DFT results

We ran DFT-PBEsol on BaSrPdGa [R3m] (remark: without LO-TO splitting) and found that its highest phonon wavenumber at q = 0 (without LO–TO splitting) is 180 cm^-1.

When ordered Mg0.25Cd0.75S0.75Se0.25 [P3m1] (-1.2% isotropic strain within the (0001) plane) is calculated with DFT-HSE06, the calculated band gap is 1.99 eV.

When AlGaNP [P1] is calculated with PET-MAD-S 1.6+D3(BJ) (machine-learned potential), the E_form is -0.60 eV atom⁻¹.

Experiment gives unstrained CuInS2 (I-42d) a highest zone-centre phonon of 328 cm⁻¹ (infrared spectroscopy). We ran PET-MAD-S 1.6+D3(BJ) (machine-learned potential) on CuAu-ordered CuInS2 [P-4m2] (-0.5% isotropic strain within the (001) plane) (remark: without LO-TO splitting) and found that its highest phonon wavenumber at q = 0 (without LO–TO splitting) is 314 cm^-1.

When ScBiS3 (scandium bismuth sulfide) [R3c] (under uniaxial strain of -0.8% in the [1-100] direction) is calculated with DFT-r2SCAN (remark: without LO-TO splitting), the highest phonon wavenumber at q = 0 (without LO–TO splitting) is 342 cm^-1.

When Ba2CoGa [R3m] is calculated with DFT-HSE06 (remark: doubtful), the average Fermi velocity is 2.569 10⁵ m/s.

We ran DFT-PBEsol on tetragonal PtS (-3% isotropic strain within the (100) plane) and found that its elastic strain energy is 34.98 meV per atom and its average in-plane normal stress (+ tensile, − compressive) is -10.33 GPa.

We ran DFT-HSE06 on NbCo3Al2 intermetallic [P4/mmm] and found that its lowest optical phonon frequency at Γ (imaginary shown as negative) is 140.6 cm^-1.